Computed values

We ran r²SCAN on Br substituting for S (site 2 of 2) in Cd4S3Se (space group C2/m) (1 in 12) and found that its unit cell dimension a is 13.01 Å, its lattice parameter b is 3.922 Å, its lattice constant c is 6.784 Å, its mean distance between the dopant and its 6 nearest neighbours is 2.949 Å and its change in cell volume per atom is 1.649 %.
When Zr substituting for Ti (site 3 of 4) in Ti4Nb3VN8 (space group Cm) (1 in 12) is calculated with r²SCAN, the unit cell dimension a is 10.07 Å, the lattice parameter b is 3.031 Å, the lattice constant c is 10.66 Å, the mean distance between the dopant and its 6 nearest neighbours is 2.195 Å and the change in cell volume per atom is 1.234 %.
We ran r²SCAN on PtAg8 (space group I4/mmm) and found that its unit cell dimension a is 8.625 Å, its lattice constant c is 4.107 Å, its ρ_calc is 11.50 g cm⁻³, its average nearest-neighbor distance is 2.854 Å and its shortest interatomic contact is 2.847 Å.
We ran r²SCAN on Fe substituting for Ga (site 2 of 5) in Ga5Al3N7P (space group P3m1) (20% Fe) and found that its unit cell dimension a is 3.219 Å, its lattice constant c is 21.41 Å, its mean distance between the dopant and its 4 nearest neighbours is 1.995 Å and its change in cell volume per atom is -0.219 %.
When Ag(Ge) in kesterite Cu2ZnGeS4 (space group I-4) (1 of 5 replaced) is calculated with r²SCAN, the unit cell dimension a is 5.319 Å, the lattice constant c is 10.58 Å, the mean distance between the dopant and its 4 nearest neighbours is 2.449 Å and the change in cell volume per atom is 0.928 %.
When a (110) surface slab of HfTiNbSn (roughly 12 angstroms thick) is calculated with PBEsol, the unit cell dimension a is 4.926 Å, the lattice parameter b is 6.249 Å, the average nearest-neighbor distance is 2.800 Å and the thickness excluding van der Waals radii is 10.52 Å.
When CaSiF6 (space group R-3) is calculated with r²SCAN, the unit cell dimension a is 5.220 Å and the lattice constant c is 13.74 Å. When it is measured, a = 5.35, c = 13.583 Å (laboratory powder X-ray diffraction).
We ran r²SCAN on Hf(Y) (site 2 of 2) in Y3Pd12In (space group P4/mmm) (1 of 6 replaced) and found that its unit cell dimension a is 4.066 Å, its lattice constant c is 16.16 Å, its mean distance between the dopant and its 12 nearest neighbours is 2.830 Å and its change in cell volume per atom is -1.103 %.